| Compound | Symmetry | Case | Theory | Remark | Result | experiment |
|---|---|---|---|---|---|---|
| LaGaOS2 | Pbcm | P substituting for O, 1 in 8 | r2SCAN0 | doubtful | computed largest energy gap near the Fermi level 2.028 eV | undoped LaGaOS2 (Pbcm): band gap = 3.0 eV (diffuse reflectance) |
| Ga5P3As2 | Imm2 | - | GGA-PBEsol | - | isotropic aggregate V_P 5.553 km s⁻¹; polycrystalline transverse sound velocity 3.243 km s⁻¹; Debye characteristic temperature from elastic data 387.6 K | - |
| GaAl2Sb3 | Cc | - | DSH | - | computed largest energy gap near the Fermi level 1.637 eV; computed E_LUMO − E_HOMO 1.637 eV | - |
| MnHgC4N4Se4 | P1 | - | LC-ωPBE | - | computed largest energy gap near the Fermi level 8.047 eV; computed E_LUMO − E_HOMO 8.047 eV; maximum spin magnetic moment on a single atom 4.209 Bohr magnetons | - |
| AlScGe | - | (100) film, ca. 8 Å thick, in the ordered crystal's own setting, outermost Al sites occupied by Ga | LDA | - | WF 3.47 eV | - |
| HfCu2SSe2 | P-1 | neutral Se-site vacancy (4-fold site), vs. pure elements, 24 atoms/cell | HSE06 | - | defect formation energy 3.04 eV | - |
| V2Ca3O8 | C2/m | substitutional Sn impurity at the vanadium site, site fraction 1/8 | r²SCAN | - | total magnetic moment per cell 1 Bohr magnetons; maximum spin magnetic moment on a single atom 0.768 Bohr magnetons | - |
| Cs2BiF6 | P-3m1 | (10-10) surface, 16.8 Å film | r²SCAN | - | WF 5.09 eV | - |
| BaNiO3 | P63mc | Na substituting for Ni, 1 in 6 | GGA-PBEsol | - | total magnetic moment per cell 3 Bohr magnetons; maximum spin magnetic moment on a single atom 0.364 Bohr magnetons | - |
| Sn3Ge5SeTe7 | P1 | Al substituting for Ge (site 5 of 5), 1 in 10 | r²SCAN | - | substitution energy E_sub -0.16 eV | - |
| AlPd2Y3 | P4/mmm | (110)-oriented surface, thickness t = 7.3 Å | r²SCAN | - | average nearest-neighbor distance ⟨d_NN⟩ 2.954 angstrom; extent of the slab's atomic coordinates along the surface normal 5.092 angstrom; minimum nearest-neighbour distance 2.801 angstrom | - |
| TiCs2Br5I | I4mm | (100)-oriented surface, thickness t = 7.7 Å | r²SCAN | - | γ_surf 0.10 J/m^2 | - |